Simulation summary

We ran WC on TaFe₂Al [Fm-3m] (on the lattice of VFe2Al) and found that its magnetic moment per atom is 0.00 μB/atom.
When MnSn₄ [Fmmm] is calculated with optPBE-vdW, the magnetic moment per atom is 0.00 μB/atom.
We ran WC on MnCo₄Al₂In [Pmmm] and found that its magnetic moment per atom is 0.57 μB/atom.
When TiAu5 [Cmmm] (at 20 GPa) is calculated with hybrid DFT (HSE06), the magnetic moment per atom is 0.19 μB/atom.
When VZr₂Se₂S₄ [C2/m] is calculated with HSE06+D3(BJ) (remark: doubtful: the cell isn't fully relaxed), the magnetic moment per atom is 0.11 μB/atom.
When CrMn₂Ni [P4/mmm] (+1.5% uniaxial strain along [100]) is calculated with LAK, the magnetic moment per atom is 2.37 μB/atom.
We ran hybrid DFT (HSE06) on FeIr₂Mg₃ [P4/mmm] (remark: not the ground state) and found that its magnetic moment per atom is 0.53 μB/atom.
When FeV [Pm-3m] (-3% biaxial strain in the (001) plane) is calculated with DFT (PBEsol), the magnetic moment per atom is 0.35 μB/atom. In experiments on unstrained FeV (CuZn type, Pm-3m), the saturation moment per atom is 0.49 μB (0 K, ordered state).
When MoTeS4 [P2/m] (+3% biaxial strain in the (100) plane, other dimensions held) is calculated with HSEsol, the magnetic moment per atom is 0.33 μB/atom.
We ran MVS on Fe₃Cu [P6₃/mmc] and found that its magnetic moment per atom is 2.14 μB/atom.
When Na₂RuBr₆ [Fm-3m] is calculated with PBEsol+SOC, the magnetic moment per atom is 0.22 μB/atom.
When Mn₂CoIn [F-43m] (-1.5% biaxial strain in the (111) plane, other dimensions held) is calculated with DFT-LDA (remark: not the ground state), the magnetic moment per atom is 1.89 μB/atom. As measured, unstrained Mn2CoIn (F-43m) has a saturation moment per atom of 0.475 μB (polycrystal, 5 K, SQUID).